DFT results

Ni3Cu(110) surface (P4/mmm), film thickness 3.5 Å
functional: r²SCAN
WF: 4.92 eV

Sc4Ir3Ag (R-3m), (11-20) surface, 11.4 Å film
functional: r²SCAN
WF: 3.92 eV

1T-titanium ditelluride (P-3m1), sheet, 2 ML
functional: rev-vdW-DF2
WF: 5.08 eV
experiment: TiTe2 (1T-CdI2 type, P-3m1): work function 5.5 eV ((001) face, very-low-energy electron diffraction)

Zr2TiN(11-20) surface (P63/mmc), film thickness 4.8 Å
functional: GGA-PBEsol
WF: 3.25 eV

LaYBC2(100) surface (I4mm), film thickness 11.2 Å
functional: GGA-PBEsol
remark: doubtful: the cells may differ in a second way, such as a distortion that only some of them made, so their differences needn't come from the stated change
WF: 3.55 eV

AuIn(001) surface (Cmcm), film thickness 8.5 Å
functional: r²SCAN
WF: 4.40 eV

AuAl(100) surface (Pnma), film thickness 6.2 Å
functional: rVV10
WF: 4.43 eV

Co2ZnSi(110) surface (P4/mmm), film thickness 3.8 Å
functional: optPBE-vdW
WF: 4.92 eV